First-principles data

crystal	space group	measured	functional	volume [Å³/atom]
monoclinic C6H22N2O6P2	P2_1/c	volume = 8.55 Å³/atom (183 K, diffraction)	r2SCAN+rVV10	8.0